Simulation summary

- Cs$_{3}$Au$_{3}$Bi$_{2}$ (R-3m): r2SCAN+rVV10 net magnetization 0.0 Bohr magnetons per atom
- KLaTc2O6 (Pmma): r2SCAN formation energy -2.3 eV/atom
- LISe (LiInSe$_{2}$) (P-42c): r2SCAN formation energy -1.0 eV/atom
- KAu$_{4}$Sn$_{2}$ (I4/mcm): PBE net magnetization 0.0 Bohr magnetons per atom
- CrPt (P4/mmm), spin polarization neglected: PBE formation energy -0.1 eV/atom
- KUF4 (P-6): r2SCAN theoretical E$_{g}$^dir 1.21 eV
- LaYAu2Si2 (P-6m2): r2SCAN G 50 GPa, elastic modulus (E) 128 GPa
- KLiS (P4/nmm): r2SCAN+rVV10 V/N 21 Å3/atom
- CoMnO$_{3}$ (Cmmm): r2SCAN+U maximum local magnetic moment 2.65 μB, volume magnetization μ$_{0M}$ 0.00 T, magnetic energy difference ΔE = E$_{other}$ − E$_{FM}$ (lowest-energy other order) -46 meV per magnetic atom; vs lab value: CoMnO3 (ilmenite, R-3): saturation magnetisation = 0.161 T (298 K)
- B$_{3}$AsS$_{6}$ (R3): r2SCAN theoretical E$_{g}$ 2.6 eV
- CsBiP$_{2}$S$_{6}$ (P2$_{1}$): r2SCAN+rVV10 formation energy -0.7 eV/atom
- Cu2Hg(CN)4 (Pm): r2SCAN+rVV10 calculated density 4.09 g/cc, energy above the convex hull of competing phases 512 meV per atom, cohesive energy per atom 4.87 eV/atom
- CaZrMoO6 (P21212): PBE net magnetization 0.0 Bohr magnetons per atom
- Tl$_{2}$PbO$_{2}$ (Pnma): HSE06 theoretical E$_{g}$^dir 0.86 eV
- Hf$_{2}$NbN$_{2}$ (I4/mmm): PBE V/N 13 Å3/atom
- LiAgSe (P-43m): HSE06 theoretical E$_{g}$^dir 1.64 eV
- Ba3Fe2PoO5 (P4/mmm): r2SCAN net magnetization 0.0 Bohr magnetons per atom
- monoclinic Cs3CuOTe (P21/m, #11): r2SCAN calculated density 4.29 g/cc, cohesive energy per atom 3.00 eV/atom
- NpPt$_{15}$Al$_{4}$ (P4/mmm): PBEsol calculated density 18.02 g/cc, total DOS at the Fermi energy 1.05 per eV per atom
- HfNiOsB (Pmma): r2SCAN calculated density 14.67 g/cc, energy above the convex hull of competing phases -37 meV per atom, cohesive energy per atom 7.00 eV/atom, total DOS at the Fermi energy 0.32 per eV per atom
- NiMnO$_{2}$(OH)$_{2}$ (C2/m): r2SCAN+rVV10 maximum local magnetic moment 2.54 μB, volume magnetization μ$_{0M}$ 0.00 T, magnetic energy difference ΔE = E$_{other}$ − E$_{FM}$ (lowest-energy other order) -35 meV per magnetic atom
- Yb3Hf2O7 (Cmc21): HSE06 V/N 14 Å3/atom
- Te$_{4}$I$_{2}$Br$_{2}$ (Cm): r2SCAN+rVV10 theoretical E$_{g}$^dir 1.00 eV
- cattierite (cobalt disulfide): r2SCAN maximum local magnetic moment 1.05 μB, volume magnetization μ$_{0M}$ 0.28 T, absolute DOS spin polarization at E$_{F}$ 100 %, magnetic energy difference ΔE = E$_{other}$ − E$_{FM}$ (lowest-energy other order) 48 meV per magnetic atom; vs lab value: ordered moment = 0.85 μB (for Co, neutron diffraction), saturation moment per atom = 0.28 μB (pyrite)